We ran r2SCAN on oxygen at an interstitial site (O_i) in ordered HfSb0.5As0.5 in P63/mmc and found that its binding energy Eb of one inserted O atom is 2.00 eV, its relaxation volume of one O interstitial is 10.1 Å^3 and its Δμ_tot of the cell upon incorporation of a single O atom is 0.00 μ_B.

We ran r2SCAN on a Ti6TaRu7(3-1-21) slab in R-3 and found that its WF is 3.71 eV.

When tetragonal scheelite BiVO4 in I41/a is calculated with HSE06, the calculated band-gap energy is 3.24 eV.

We ran r²SCAN+U on La2Mg17O20 in Cmcm and found that its calculated band-gap energy is 2.85 eV.

We ran r²SCAN+rVV10 on AuO2 (gold dioxide) in Pnma and found that its theoretical density is 10.47 g/cm3, its energy above the lowest-energy combination of other phases is 301 meV atom⁻¹, its atomisation energy per atom is 3.03 eV per atom and its total density of states (TDOS) at EF is 0.43 per eV per atom.

When Ag3Ga2(AsO4)3 in Ia-3d is calculated with r2SCAN, the theoretical density is 6.22 g/cm3, the energy above the lowest-energy combination of other phases is 38 meV atom⁻¹ and the atomisation energy per atom is 4.10 eV per atom.

We ran r²SCAN0 on Sr16AuZr7O30(O2) in P1 and found that its calculated smallest direct gap is 4.29 eV, its theoretical density is 5.32 g/cm3 and its energy above the lowest-energy combination of other phases is 90 meV atom⁻¹.

We ran r2SCAN on the (001) surface of La4FeCo3Si4 in P-42m and found that its surface formation energy is 0.38 J/m².

We ran r2SCAN on KMo3N4 in P-3m1 and found that its bulk modulus B is 233 GPa.

When CdIn32Sn8S31 in P1 is calculated with r2SCAN, the bulk modulus B is 30 GPa.

When NbP (niobium monophosphide) in I41md is calculated with r2SCAN, the bulk modulus B is 195 GPa. Measurements on it find a bulk modulus of 207 GPa (synchrotron XRD in a diamond anvil cell).

When ZnIn6Al2SnN10 in P21 is calculated with r2SCAN, the G is 71 GPa and the Young's modulus of elasticity is 184 GPa.

When PtSnS in Pca21 is calculated with r²SCAN+rVV10, the G is 69 GPa and the Young's modulus of elasticity is 177 GPa.

When the (010) surface of CsK2B6O10Br in Cm is calculated with r2SCAN, the surface formation energy is 1.04 J/m².

When a TiMo5HTe8(20-21) slab in P31 is calculated with r2SCAN, the surface formation energy is 0.42 J/m².

We ran r2SCAN on KTaSi2O7 in P4bm and found that its formation enthalpy is -3.01 eV per atom.

We ran r2SCAN on Pd2Cu9Au2Zn3Sb2 in P-3m1 and found that its volume per atom is 14.2 Å^3/atom.

When Sc3Hf4NbN8 in P4/mmm is calculated with r2SCAN, the volume per atom is 11.3 Å^3/atom.

We ran r2SCAN on ordered Hf2IrPdSnSb0.5As0.5 in Pm and found that its volume per atom is 18.6 Å^3/atom.

We ran r2SCAN on Ti2Ir3O10 in Cmmm and found that its G is 107 GPa and its Young's modulus of elasticity is 283 GPa.

When Ca4ScGa2AlO10 in P21/c is calculated with PBEsol, the calculated band-gap energy is 2.80 eV.

When MnIr2Cu in P4/nmm is calculated with r2SCAN, the net magnetization is 0.00 Bohr magnetons per atom.

When alpha-stannous telluride is calculated with r²SCAN+rVV10, the net magnetization is 0.00 Bohr magnetons per atom.

When RaHfTe3 in Cmcm is calculated with r²SCAN+rVV10, the net magnetization is 0.00 Bohr magnetons per atom.